When the (10-10) surface of CaSn2Te3 in P-3m1 (11.6 Å film) is calculated with HSE06 hybrid DFT, the surface energy σ is 0.4 J m⁻².
We ran GGA-PBEsol on LaAg2Al2 in P4/nmm and found that its minimum optical phonon frequency ω$_{min}$ at the Γ point (imaginary modes negative) is 66.24 cm^-1.
When the (010) surface of Nb2NiAs in P21/m (3.6 Å film) is calculated with SevenNet-0 (machine-learned potential), the surface energy σ is 1.9 J m⁻².
When Al on the Co site ($\mathrm{Al_{Co}}$) in HfCoSi (hafnium cobalt silicide) in Pnma, orthorhombic (substituted fraction x = 1/8) is calculated with r2SCAN meta-GGA, the a-axis lattice constant is 6.388 Å, the unit-cell edge length b is 3.799 Å, the cell parameter along the c axis is 7.142 Å, the mean distance between the dopant and its 4 nearest neighbours is 2.483 Å and the relative change in volume per atom is 1.597 %.
We ran SOGGA11 on a neutral In vacancy defect ($\mathrm{v_{In}}$) (site 1 of 7) in In$_7$GaTe$_3$Se$_5$ in P3m1, trigonal (periodic cell with 48 atoms) and found that its calculated HOMO-LUMO gap is 0.000 eV.
When the Hf-Ta-Pd compound HfTaPd$_6$ in P6$_3$/mmc, hexagonal is calculated with r2SCAN meta-GGA, the density of states within about 0.4 eV of the Fermi energy is 0.309 states/eV per atom.
We ran HSE06 hybrid DFT on a (11$\bar{2}$0) slab of UBi$_2$O$_6$ (uranium bismuth oxide) in P$\bar{3}$m1, trigonal (film thickness 7.8 Å) and found that its ionization potential (IP) is 5.9 eV.
We ran HSEsol on a (100) slab of Pt-Ni compound PtNi$_3$ in I4/mmm, tetragonal (film thickness 9.0 Å) (remark: doubtful: the cells may be in different spin or electronic states, so their differences needn't come from the stated change) and found that its density of states within about 0.2 eV of the Fermi energy is 0.260 states/eV per atom, its spin polarisation in the vicinity of the Fermi level is -18.10 % and its largest single-site spin moment (m$_{max}$) is 1.212 μ_B.
We ran r2SCAN meta-GGA on Zr2Co2Al in Immm and found that its a-axis lattice constant is 4.028 Å, its unit-cell edge length b is 5.231 Å, its cell parameter along the c axis is 7.518 Å, its volumetric mass density is 6.863 g cm⁻³, its average distance from each atom to its closest neighbor is 2.513 Å and its min. internuclear distance is 2.421 Å.
When a neutral Al vacancy defect ($\mathrm{v_{Al}}$) (8-fold site) in Rh-Pt-Al compound RhPt$_4$Al$_5$ in P4/m, tetragonal (periodic cell with 30 atoms) is calculated with GGA-PBEsol, the density of states within about 0.4 eV of the Fermi energy is 0.428 states/eV per atom.
When Zn on the Cu site ($\mathrm{Zn_{Cu}}$) (site 1 of 3) in Mg-Cu-Sn compound MgCu$_9$Sn$_2$ in R$\bar{3}$m, rhombohedral (x_Zn = 11.1%) is calculated with vdW-DF-cx, the density of states within about 0.4 eV of the Fermi energy is 0.312 states/eV per atom.
When a (010) slab of Ag$_2$PdF$_4$ (silver palladium fluoride) in P2$_1$/c, monoclinic (film thickness 4.4 Å) is calculated with HSE06 hybrid DFT, the calculated electronic band gap is 3.1 eV.
When NaGa$_5$S$_9$ (sodium gallium sulfide) in P1, triclinic (middle one of the dopant pairs) is calculated with PET-MAD-S 1.6 (machine-learned potential), the defect–defect interaction energy (negative if attractive) is 0.295 eV.
We ran HSE06 hybrid DFT on the (010) surface of La5Ag4 in C2/m (8.0 Å film) and found that its work function φ is 2.9 eV.
When TiTa$_5$C$_3$ (titanium tantalum carbide) in R3, rhombohedral is calculated with TM, the density of states within about 0.4 eV of the Fermi energy is 0.486 states/eV per atom.
When Pt on the Ru site ($\mathrm{Pt_{Ru}}$) (4-fold site) in MgRu$_6$As$_4$ (magnesium ruthenium arsenide) in P$\bar{6}$m2, hexagonal (substituted fraction x = 1/18) is calculated with GGA-PBEsol, the substitution energy is -0.4 eV.
When BaSr$_2$Mg$_3$O$_6$ (barium strontium magnesium oxide) in C2, monoclinic is calculated with HSE06 hybrid DFT, the average bond length from Ba to its 4 closest atoms is 2.655 Å and the average bond length from Sr to its 4 closest atoms is 2.516 Å.
When the V-Pt-Pd compound VPt$_4$Pd$_2$ in C2/m, monoclinic is calculated with r2SCAN+SOC (remark: doubtful: it includes the strain energy of another functional's geometry), the ΔH$_f$ is -0.3 eV/atom.
When RuSi (P213) is measured, the band gap is 0.26 eV (electrical transport). When FeSi-type RuSi in P213 is calculated with TPSS, the calculated maximum gap around the Fermi energy is 0.248 eV and the calculated HOMO-LUMO gap is 0.248 eV.
In experiments on bulk BiSeI (Pnma), the band gap is 1.29 eV (powder, diffuse reflectance). We ran HSE06+D3 on a sheet of BiSeI in P2$_1$/m, monoclinic (2-layer) and found that its calculated electronic band gap is 2.1 eV.
When Fe$_4$OF$_7$ in Imm2, orthorhombic is calculated with GGA-PBEsol, the largest single-site spin moment (m$_{max}$) is 3.596 μ_B.
When Ti3NbAl2N2 in P3m1 is calculated with GGA-PBEsol, the density of states within about 0.4 eV of the Fermi energy is 0.432 states/eV per atom.
When H on the O site ($\mathrm{H_{O}}$) in alpha-PbO2-type TiO$_2$ (substituted fraction x = 1/32) is calculated with r2SCAN meta-GGA, the total spin moment m$_s$ of the cell is 1 μ_B and the largest single-site spin moment (m$_{max}$) is 0.148 μ_B.
When Ag$_5$F$_6$ (silver fluoride) in C2/m, monoclinic is calculated with HSE06 hybrid DFT (remark: doubtful: it includes the strain energy of another functional's geometry), the ΔH$_f$ is -1.0 eV/atom.
We ran r2SCAN meta-GGA on a neutral Cl vacancy defect ($\mathrm{v_{Cl}}$) in BaPbCl$_4$ (barium lead chloride) in P4/mmm, tetragonal (periodic cell with 24 atoms) and found that its average nearest-neighbor outward relaxation at the defect site is -0.069 Å and its largest displacement magnitude among host-lattice atoms is 0.273 Å.
When a neutral Cu vacancy in NiAgCu2 in I4/mmm (32-atom cell) is calculated with GGA-PBEsol, the density of states within about 0.4 eV of the Fermi energy is 0.778 states/eV per atom.
We ran PET-OMat-S (machine-learned potential) on Zr$_4$Pd$_2$Bi$_3$Sb$_3$ (zirconium palladium bismuth antimonide) in Fmm2, orthorhombic and found that its VRH shear modulus G is 27.55 GPa, its Young's modulus (Voigt–Reuss–Hill average) is 75.05 GPa, its highest phonon frequency at q = 0 for the cell used in the calculation is 173.4 cm^-1, its ΔE$_{mix}$ vs. P$\bar{4}$m2 Zr$_2$PdSb$_3$ and P$\bar{4}$m2 Zr$_2$PdBi$_3$ is 19.54 meV atom⁻¹, its Voigt-Reuss-Hill Poisson ratio ν$_{VRH}$ is 0.362 and its longitudinal wave velocity of the polycrystalline aggregate is 3.735 km/s.
We ran r2SCAN meta-GGA on Ti4NiGe3 in I4/mcm (remark: doubtful) and found that its minimum optical phonon frequency ω$_{min}$ at the Γ point (imaginary modes negative) is 82.76 cm^-1.
When a neutral Si vacancy (site 1 of 3) in Ta2TiSi3C6 in P3m1 (36-atom cell) is calculated with HSE06 hybrid DFT, the density of states within about 0.4 eV of the Fermi energy is 0.317 states/eV per atom.
When Re on the Zr site ($\mathrm{Re_{Zr}}$) (4-fold site) in Zr$_3$GeO$_8$ in I$\bar{4}$2m, tetragonal (x_Re = 8.33%) is calculated with GGA-PBEsol (remark: doubtful: two programs disagree under PBEsol), the largest single-site spin moment (m$_{max}$) is 0.529 μ_B.
We ran DFT-LDA on a neutral Co vacancy (16-fold site) in ZrCo5 in F-43m (24-atom cell) and found that its density of states within about 0.4 eV of the Fermi energy is 1.509 states/eV per atom, its spin polarisation in the vicinity of the Fermi level is -59.52 %, its total spin moment m$_s$ of the cell is 22.6 μ_B and its largest single-site spin moment (m$_{max}$) is 1.641 μ_B.
When HBiSe2O6 in Cmc21 is calculated with r2SCAN+D3(BJ) (remark: doubtful: this method may have relaxed the cell to another structure than the given one), the directional harmonic mean hole mass ⟨1/m$_h$*⟩⁻¹ is 1.935 m₀.